Calculated properties

[r²SCAN+rVV10] CsPb2AlTe4 in I-42m, no. 121: calculated band gap Eg = 0.7 eV
[r2SCAN meta-GGA] NaGaH2 in P3121: calculated band gap Eg = 2.4 eV
[DD-RSH-CAM with spin-orbit coupling] tetragonal BiOBr in P4/nmm: calculated band gap Eg = 3.2 eV; vs experimental value: band gap = 2.79 eV (tetragonal layered BiOBr, powder, UV-visible diffuse reflectance)
[DD-r²SCANH with spin-orbit coupling] Ca2Sb2O7 in Fd-3m, no. 227: calculated band gap Eg = 2.6 eV; vs experimental value: Ca2Sb2O7 (Imma): band gap = 4.02 eV
[HSE06 hybrid DFT] Ba2HIO6 in Cm, no. 8: calculated band gap Eg = 4.2 eV
[DD-r²SCANH] α-quartz SiO2: calculated band gap Eg = 10.5 eV; vs experimental value: band gap = 8.9 eV (hexagonal, direct)
[HSE06 hybrid DFT] Cs3YAs2 in Ibam, no. 72: calculated band gap Eg = 1.4 eV
[HSE06 hybrid DFT] KBa2AlTe4 in I-42m, no. 121: calculated band gap Eg = 2.4 eV
[HSE06 hybrid DFT] Na2BaCaAs2 in P4/nmm, no. 129: calculated band gap Eg = 0.9 eV
[HSE06 hybrid DFT] KAuH2 in P4/mmm, no. 123: calculated band gap Eg = 1.3 eV
[r2SCAN meta-GGA] NaLi2As in P63/mmc: calculated band gap Eg = 1.8 eV
[DD-r²SCANH with spin-orbit coupling] SrBeSi2N4 in P-62c: calculated band gap Eg = 5.0 eV
[r²SCAN+rVV10] Cs2NaAlCl6 in Fm-3m, no. 225: calculated band gap Eg = 4.9 eV
[HSE06 hybrid DFT] GaRhF6 in R-3, no. 148: calculated band gap Eg = 4.0 eV
[HSE06 hybrid DFT] In6WO12 in R-3, no. 148: calculated band gap Eg = 3.7 eV
[r2SCAN meta-GGA] WMoB6 in R3m, no. 160: calculated band gap Eg = 0.0 eV